r2SCAN run on TlBa2SbO6 (R-3) finished: energy to give off O2 = 2.98 eV per molecule, mass that the first step gives off as O2 = 2.3 %
r2SCAN+rVV10 run on Ta3VTe2 (P4mm), spin-unpolarized finished: volume = 21 Å³ per atom
r2SCAN+rVV10 run on Hg4AsSeI (R3m) finished: density = 7.74 g/cm³, energy above competing phases = 74 meV/atom, cohesive energy = 1.55 eV/atom
r2SCAN run on Ba3Au (P3112) finished: volume = 54 Å³ per atom
r2SCAN+U run on CsCoO2 (Cc) finished: density = 5.15 g/cm³, energy above competing phases = 30 meV/atom
HSE06 run on Cu2GeS3 (Cmc21) finished: calculated band gap = 1.5 eV [experiment: Cu2GeS3 (Cc): band gap 1.59 eV (exciton photoluminescence)]
r2SCAN run on MgIr3B (Pm-3m) finished: volume = 14 Å³ per atom
r2SCAN+rVV10 run on BaTb2NiO5 (Immm) finished: bulk modulus = 152 GPa
r2SCAN+U run on MnFeO(AsO4) (C2/c) finished: spin polarisation of a current along its best direction = 0.0 %, largest altermagnetic splitting = 0.00 eV, mean altermagnetic splitting = 0.000 eV, lead of the best altermagnetic order over the best other = 0.0 meV per magnetic atom
r2SCAN run on RbSrF3 (Pnma) finished: density = 3.80 g/cm³, energy above competing phases = 41 meV/atom, cohesive energy = 4.69 eV/atom
r2SCAN run on Eu2Ir2Si (C2/c) finished: bulk modulus = 102 GPa
r2SCAN+rVV10 run on NdInSb2 (C2221) finished: energy of formation = -0.8 eV per atom
r2SCAN+rVV10 run on Fe4O5(OH)3 (P1) finished: density = 4.46 g/cm³, cohesive energy = 4.73 eV/atom
PBE run on CaSeO3 (Pnma) finished: calculated least direct gap = 4.35 eV
r2SCAN+rVV10 run on orthorhombic Co(OH)F finished: density = 4.30 g/cm³, cohesive energy = 4.31 eV/atom
r2SCAN+rVV10 run on Na2LaBiS4 (I-4m2) finished: density = 4.53 g/cm³, energy above competing phases = 11 meV/atom, cohesive energy = 4.16 eV/atom
r2SCAN run on LaRuGe (P4/nmm) finished: volume = 22 Å³ per atom
r2SCAN run on LiHfSe2 (P-3m1) finished: density = 7.20 g/cm³, energy above competing phases = -9 meV/atom, cohesive energy = 4.72 eV/atom, states at Fermi level = 0.34 per eV per atom
r2SCAN+rVV10 run on K2TaCl7 (C2/c) finished: calculated band gap = 2.4 eV
r2SCAN+rVV10 run on K2Lu2CuO5 (P-3m1) finished: density = 6.67 g/cm³, energy above competing phases = 77 meV/atom, cohesive energy = 5.48 eV/atom, states at Fermi level = 0.24 per eV per atom
r2SCAN+U run on CsNiInF6 (F-43m) finished: volume = 16 Å³ per atom
r2SCAN+rVV10 run on Tl2HgTiSe4 (Fddd) finished: volume = 29 Å³ per atom
r2SCAN run on MgTi2O4 (R3m) finished: net moment = 0.0 μB per atom
r2SCAN run on TlCdHfF7 (Cmcm) finished: density = 6.53 g/cm³, energy above competing phases = -1 meV/atom, cohesive energy = 4.78 eV/atom
r2SCAN run on Mg2NiRu3Sn2 (P-4m2) (remark: the magnetic order is undecided) finished: net moment = 0.0 μB per atom
r2SCAN run on SrBe2(PO4)2 (R3) finished: calculated band gap = 5.3 eV
r2SCAN run on Hf2CuAl3 (R-3m) finished: volume = 16 Å³ per atom
r2SCAN+rVV10 run on CaSiS3 (P212121) finished: volume = 22 Å³ per atom
HSE06 run on AgAuBr4 (I4/mcm) finished: calculated band gap = 1.3 eV
r2SCAN run on PaCo2Si2 (P4/nmm) finished: net moment = 0.0 μB per atom
PBE run on ThCr2Si2-type LaCo2P2 (I4/mmm) finished: volume = 16 Å³ per atom
HSE06+D3 run on CdTcI2Cl4 (P-1) finished: net moment = 0.0 μB per atom